With DFT (r2SCAN), we obtain for GeC₂O₆ in C2, No. 5 a V/N of 8.9 Å^3/atom.
With SevenNet-l3i5 (machine-learned potential), we obtain for intermetallic Y₂PtZn in P4/mmm, No. 123 ((001) plane strained biaxially by +1%) a V/N of 22.5 Å^3/atom.
Calculations on intermetallic Fe₂CoPd₂Ni in Amm2, No. 38 with EAM (force field) yield a V/N of 12.7 Å^3/atom.
Calculations on ordered Cs₀.₂₅Rb₀.₇₅Au in P4/mmm, No. 123 (P4/mmm site ordering, fraction of unlike pairs = 33%) with DFT (r2SCAN) yield a V/N of 35.7 Å^3/atom.
With PBE+D4, we obtain for Sb2SeTe2 in R3m (+0.8% biaxial strain in the (0001) plane) a V/N of 30.2 Å^3/atom. As measured, unstrained Sb2SeTe2 (R-3m) has a volume of 30.32 Å³/atom (302 K, diffraction).
Calculations on In₂GaAlN₄ (indium gallium aluminum nitride) in P3m1, No. 156 with SevenNet-l3i5 (machine-learned potential) yield a V/N of 13.6 Å^3/atom.
With r2SCAN+rVV10, we obtain for YScInN₃ (yttrium scandium indium nitride) in P3m1, No. 156 a V/N of 12.8 Å^3/atom.
Calculations on MgHg₅S₆ (magnesium mercury sulfide) in Cm, No. 8 with DFT (r2SCAN) yield a V/N of 25.5 Å^3/atom.
Calculations on cementite (Fe₃C) with DFT (PBEsol) yield a V/N of 9.0 Å^3/atom. When it is measured, the volume is 9.70 Å³/atom (320 K, diffraction).
With DFT (PBEsol), we obtain for Ag₂CoMnO₄ (silver cobalt manganese oxide) in I4̄m2, No. 119 a V/N of 11.0 Å^3/atom.
With DFT (PBE), we obtain for cubic PbHfO3 in Pm-3m (started as Pm-3m) a V/N of 14.4 Å^3/atom. As measured, PbHfO3 (Pbam) has a volume of 13.97 Å³/atom (diffraction).
With DFT (PBEsol), we obtain for intermetallic La₂ScTi in Pmm2, No. 25 a V/N of 26.4 Å^3/atom.
With DFT (PBEsol), we obtain for Mg₂CdZnSe₄ (magnesium cadmium zinc selenide) in P4mm, No. 99 a V/N of 20.4 Å^3/atom.
With EAM (force field), we obtain for ordered W₀.₅Mo₀.₅Al₅ in P312, No. 149 ((0001) plane strained biaxially by -1%) a V/N of 16.8 Å^3/atom.
Calculations on Zn5Se2Te3 in I-4m2 (+3% uniaxial strain along [001]) with Stillinger-Weber (force field) yield a V/N of 26.4 Å^3/atom.
With DFT (PBEsol), we obtain for intermetallic PdAu in Pm3̄m, No. 221 a V/N of 15.8 Å^3/atom.
With PET-OMAD-S (machine-learned potential), we obtain for V₂C (vanadium carbide) in P3̄m1, No. 164 a V/N of 10.6 Å^3/atom. Measurements on V2C (Pbcn) find a volume of 10.99 Å³/atom (diffraction).
With DFT (r2SCAN), we obtain for ScSn₂NbO₆ (scandium tin niobium oxide) in P4/mmm, No. 123 a V/N of 13.3 Å^3/atom.
Calculations on MgZn₂O₃ (magnesium zinc oxide) in Cmc2₁, No. 36 ((010) plane strained biaxially by -2%) with PET-OMAD-S+D3(BJ) (machine-learned potential) yield a V/N of 11.4 Å^3/atom.
Calculations on Ni2W3 in Immm with AM05 yield a V/N of 13.6 Å^3/atom.
Calculations on Cs₂Sn₂Cl₃Br₃ in Pmm2, No. 25 ((001) plane strained biaxially by -1.2%) with DFT (r2SCAN) yield a V/N of 37.2 Å^3/atom.
Calculations on MnFe2PtCo8 in Pmm2 with DFT (PBEsol) yield a V/N of 10.9 Å^3/atom.
Calculations on Y₂PF₃ in Cmmm, No. 65 (4 GPa) with DFT (PBEsol) yield a V/N of 22.0 Å^3/atom.
With MS2, we obtain for Cd2SeS in P63mc a V/N of 27.0 Å^3/atom.